Calculated properties

formula, symmetry, case, method, result, expt.
In4GaAlP6, Pm, "C substituting for P (next to 2 Ga and 2 In), 1 in 12", DFT-PBE, a-axis lattice constant 7.014 Å; lattice constant b 4.025 Å; lattice constant c 9.984 Å; average bond length at the dopant site (4 nearest neighbors) 2.169 Å; relative variation of the volume per atom -3.889 %, -
Si₂GeSn, "P3m1, No. 156", "In_{Si} (next to 1 Ge and 3 Sn), 25% In", DFT-r2SCAN, a-axis lattice constant 4.062 Å; lattice constant c 7.137 Å; average bond length at the dopant site (4 nearest neighbors) 2.761 Å; relative variation of the volume per atom 5.324 %, -
In2Ga2SSe3, P3m1, "Pb substituting for In (next to 1 Ga and 3 S), 12.5% Pb", PBE+D3(BJ), a-axis lattice constant 3.882 Å; lattice constant c 16.36 Å; average bond length at the dopant site (4 nearest neighbors) 2.725 Å; relative variation of the volume per atom 1.881 %, -
TiPtSi, "Pnma, No. 62", -, DFT-PBEsol, a-axis lattice constant 6.308 Å; lattice constant b 3.784 Å; lattice constant c 7.339 Å; crystallographic density D_x 10.28 g/cm³; average distance from each atom to its closest neighbor 2.466 Å; shortest interatomic distance 2.386 Å, "a = 6.336, b = 3.802, c = 7.337 Å (powder XRD, on the paper's own axes)"